| Crystal | Symmetry | Case | Functional | Remark | Calculated VBM–CBM gap [eV] | lab value |
|---|---|---|---|---|---|---|
| Cs₁₆F₁₅I | #225 | - | DFT-r2SCAN | - | 5.92 | - |
| KCd(CO3)F | P-6c2 | - | DD-r²SCANH with spin-orbit coupling | - | 7.45 | KCd(CO3)F (P-6m2): optical gap = 5.11 eV (powder, diffuse reflectance) |
| O₁₂Pr₂W₃ | #15 | - | DFT-HSE06 | 4f levels left out | 5.29 | - |
| Al₇InLa₈O₂₄ | #221 | - | r²SCANh | - | 4.61 | - |
| AgHf₄N₃ | #166 | - | DFT-HSE06 | - | 0.00 | - |
| CrInO₃ | #161 | - | DFT-HSE06 | - | 3.53 | - |
| ClLi₃Se₃Te | #160 | - | DFT-HSE06 | - | 2.57 | - |
| Ba₂O₅Se | #14 | - | DFT-HSE06 | - | 3.33 | - |
| Zn16GeSi16Sb31 | C2 | - | HSEsol | - | 0.00 | - |
| Cs16TeF15 | Fm-3m | - | DFT-HSE06 | - | 0.00 | - |
| GeNb2O6 | C2/c | - | DFT-HSE06 | - | 2.75 | - |
| CaTiO₃ (calcium titanate) | #161 | - | DFT-HSE06 | - | 4.39 | CaTiO3 (Pnma): band gap = 3.4 eV (n-type) |
| O₅TeZn₂ | #15 | - | DD-r²SCANH with spin-orbit coupling | - | 4.27 | - |
| Hg2SiS4 | I-42m | - | DFT-HSE06 | - | 2.22 | - |
| Hg₂Mg₃Se₅ | #36 | - | DD-r²SCANH with spin-orbit coupling | - | 2.42 | - |
| 2H-LiNbS2 | P63/mmc | - | HSE06 with spin-orbit coupling | - | 1.14 | - |
| zinc-blende beryllium selenide | - | - | r²SCAN+rVV10 | - | 3.05 | band gap = 4.2 eV |
| Zr3SiO8 | I-42m | start: r²SCAN | GW (G0W0 from r²SCAN) | - | 6.19 | - |
| HfS₄Sr₂ | #61 | - | DFT-HSE06 | - | 2.43 | - |
| N₃ScY₂ | #71 | - | DFT-HSE06 | - | 1.03 | - |
| CuRbTe₃Zr | #11 | - | DFT-HSE06 | - | 0.50 | - |
| La3AlSe6 | Cmc21 | - | DFT-HSE06 | - | 2.61 | - |
| CdCu₂SSe₃Si | #8 | - | DFT-HSE06 | - | 1.71 | - |
| Ba₁₆N₈O₂₄P₇Sb | #8 | - | DD-r²SCANH with spin-orbit coupling | - | 5.53 | - |